Computed values

## MgAg2GeSe4(100) (No. 82), film 11.9 angstroms in thickness
HSE06 hybrid DFT results
calculated smallest direct gap: 1.858 eV

## Ge3As2P (C2/m), sheet, 1 layer
HSE12s results
calculated smallest direct gap: 2.392 eV
hole mass (harmonic mean over directions): 1.188 m_e

## scandium sesquiselenide (Sc2Se3) (No. 70), (010) facet, film 5.4 angstroms in thickness
HISS results
calculated smallest direct gap: 2.712 eV
measured: bulk Sc2Se3 (Fddd): band gap 2.13 eV

## Mg4SeTe3(11-20) (No. 160), film 4.5 angstroms in thickness
HSEsol results
calculated smallest direct gap: 3.750 eV

## Mo5S6Se4 (No. 8), ultrathin sheet, 2-layer-thick film
HSE06+D3(BJ) results
calculated smallest direct gap: 1.993 eV

## MgTl2Cl4(001) (No. 12), film 15.1 angstroms in thickness
HISS results
calculated smallest direct gap: 5.002 eV

## PbCdSnS3(11-20) (No. 156), film 6.0 angstroms in thickness
sX-LDA results
calculated smallest direct gap: 0.801 eV

## Ge5SSe3Te(11-20) (No. 160), film 7.9 angstroms in thickness
HSE06 hybrid DFT results
calculated smallest direct gap: 1.430 eV

## SrLaAuSTe2 (No. 63)
HSE06 hybrid DFT results
calculated smallest direct gap: 1.457 eV

## CsRbH2Cl4(100) (No. 97), film 3.6 angstroms in thickness
HISS+SOC results
calculated smallest direct gap: 6.986 eV

## Ga2AlAs3 (No. 5)
HSE03 results
calculated smallest direct gap: 1.578 eV

## MgCd2Hg2S5(100) (No. 119), film 6.2 angstroms in thickness
HISS+SOC results
calculated smallest direct gap: 2.543 eV

## MgZnS2(110) (No. 122), film 7.8 angstroms in thickness
GGA-PBEsol results
calculated smallest direct gap: 2.896 eV

## CdHgS2 (No. 156)
GGA-PBEsol results
remark: doubtful: the gap is so narrow that the bands may be crossed or inverted
calculated smallest direct gap: 0.128 eV

## NaO2Cl (No. 15)
DFT-LDA results
calculated smallest direct gap: 2.410 eV

## TiPtSe4 (No. 12)
r2SCAN+D3(BJ) results
calculated smallest direct gap: 0.570 eV

## rhombohedral bismuth(III) telluride
HSE06 hybrid DFT results
calculated smallest direct gap: 0.796 eV
measured: smallest direct gap 0.18 eV

## ScSb5Se3Te6 (Cm)
r2SCAN meta-GGA results
calculated smallest direct gap: 0.755 eV

## Ga2AlN2As(100) (No. 44), film 3.4 angstroms in thickness
HSE03 results
calculated smallest direct gap: 0.764 eV

## InAs (P42/mnm)
rSCAN results
calculated smallest direct gap: 0.170 eV
measured: InAs (F-43m): band gap 0.35 eV (300 K)

## BeZnSe2(110) (No. 31), film 10.2 angstroms in thickness
HSE06 hybrid DFT results
calculated smallest direct gap: 2.618 eV

## Ba2AuCuAs2(11-20) (No. 187), film 6.6 angstroms in thickness
GGA-PBEsol results
remark: doubtful: the gap is so narrow that the bands may be crossed or inverted
calculated smallest direct gap: 0.047 eV

## shcherbinaite (vanadia)
DFT-LDA results
calculated smallest direct gap: 2.062 eV
measured: smallest direct gap 2.3 eV (powder, diffuse reflectance)

## Zn4SSe3(11-20) (No. 156), film 9.8 angstroms in thickness
PBEsol+D3(BJ) results
calculated smallest direct gap: 2.262 eV